Calculated properties

Compound & Space group & Functional & Result & measured \\
\hline
tetragonal Rb2HgPdF6 & P4/mbm & r²SCAN & net spin moment 0.00 μB per atom & - \\
tetragonal LiY2Pt2Pb2 & P-4m2 & r²SCAN & mass per unit volume 10.62 g/cc; decomposition energy (negative if stable) -10 meV atom⁻¹; atomization energy per atom 4.75 eV per atom; DOS(EF) 0.50 per eV per atom & - \\
tetragonal LuAgOTe & P4/nmm & HSE & calculated electronic band gap 1.89 eV & - \\
orthorhombic nitrosyl iodide & Pmc2_1 & HSE & calculated minimum direct energy gap 2.18 eV & - \\
Sr3CoO4Cl & P4mm & r2SCAN+U & site magnetic moment (max.) 2.72 μB; magnetization 0.00 T; magnetic energy difference ΔE = E_other − EFM (lowest-energy other order) -248 meV per magnetic atom & - \\
rhombohedral ZrTa6B4C5 & R-3m & a learned potential, at 300 K with vibrations, on a structure that the potential relaxed and DFT didn't & V(300 K) from an ML potential including phonons 10.56 A^3/atom & - \\
orthorhombic ordered Cs0.25Rb0.25Na0.5H & Cmc2_1 & r²SCAN & net spin moment 0.00 μB per atom & - \\
monoclinic CdPdF4 & P2_1/c & r²SCAN & shear elastic modulus 32 GPa; elastic modulus (E) 87 GPa & - \\
tetragonal Sr2CoOsO6 & - & r²SCAN & cell volume per atom 12.1 A^3/atom & - \\
K2CuTaSe4 & P-42m & HSE & calculated electronic band gap 2.99 eV & - \\
cubic Laves phase ScIr2 & - & GGA-PBE & cell volume per atom 16.9 A^3/atom & volume = 16.53 Å³/atom (diffraction) \\
BaZnPF & P4/nmm & HSE & calculated electronic band gap 1.23 eV & - \\
trigonal YAcCl6 & P-3 & r2SCAN+rVV10 & net spin moment 0.00 μB per atom & - \\
monoclinic K2ThO3 & C2/c & r²SCAN & net spin moment 0.00 μB per atom & - \\
trigonal K3Bi2(PO4)3 & P-3 & HSEsol & calculated electronic band gap 5.02 eV & - \\
Fe3Co4NiGa2 & R-3m & GGA-PBEsol & net spin moment 1.38 μB per atom & - \\
Tl2MgSnTe4 & I-42m & r2SCAN+rVV10 & ΔHf -0.51 eV per atom & - \\
hexagonal K2PoO3 & P6_3 & HSE & calculated minimum direct energy gap 5.11 eV & - \\
monoclinic Li4CoMn3O8 & C2/m & r2SCAN+U & cell volume per atom 9.1 A^3/atom & - \\
monoclinic MnHfO4 & P2/c & r2SCAN+U & site magnetic moment (max.) 2.53 μB; magnetization 0.00 T; magnetic energy difference ΔE = E_other − EFM (lowest-energy other order) -22 meV per magnetic atom & - \\
tetragonal Rb3TlF6 & I4/mmm & PBE0 & calculated minimum direct energy gap 6.64 eV; mass per unit volume 4.06 g/cc; decomposition energy (negative if stable) 86 meV atom⁻¹ & - \\
triclinic MnFe2Cl7 & P-1 & r2SCAN+rVV10 & mass per unit volume 3.28 g/cc; decomposition energy (negative if stable) -7 meV atom⁻¹; atomization energy per atom 3.56 eV per atom & - \\
LiSiBO4 & R3 & DD-r2SCANH & DD-r²SCANH Eg(min. direct) − Eg(fundamental) 0.14 eV & - \\
rhombohedral LiMn2TaO6 & R3 & r²SCAN & mass per unit volume 6.24 g/cc; decomposition energy (negative if stable) 33 meV atom⁻¹; atomization energy per atom 5.78 eV per atom & - \\